Computed values

Al1 Cr2 Mn2 (space group R-3m, #166) by r²SCAN => net spin moment 0.00 μ_B/atom
Fe3 Ru1 Y2 (space group R-3m, #166) by r²SCAN => net spin moment 1.16 μ_B/atom
Ga2 O1 Ru1 S2 (space group Pc, #7) by r²SCAN+rVV10 => cell volume per atom 16.8 Å³/atom
Au1 Nb1 Se4 (space group P63/mmc, #194) by r²SCAN+rVV10 => formation energy per atom -0.39 eV per atom
Al2 H7 Li1 (space group C2/c, #15) by HSE => theoretical minimum direct band gap 4.68 eV
F1 Li1 O4 V4 (space group I4/m, #87) by r²SCAN+U => cell volume per atom 10.0 Å³/atom
B1 Li1 Si2 (space group P42/nmc, #137) by GGA-PBEsol => formation energy per atom -0.17 eV per atom
Hg3Bi2P4 (space group P4/mmm) by r²SCAN+rVV10 => net spin moment 0.00 μ_B/atom
Ni2In-type CaF2 (space group P63/mmc) by r²SCAN => cell volume per atom 12.0 Å³/atom [experiment: CaF2 (Fm-3m): volume 13.50 Å³/atom (100 K, diffraction)]
S2 Sb2 Te1 (space group R3m, #160) by HSE => theoretical band gap Eg 1.05 eV
orthorhombic-I ZrO2 (space group Pbca, #61) by GGA-PBEsol => net spin moment 0.00 μ_B/atom
Fe1 N1 (space group P63mc, #186) by r²SCAN => formation energy per atom -0.12 eV per atom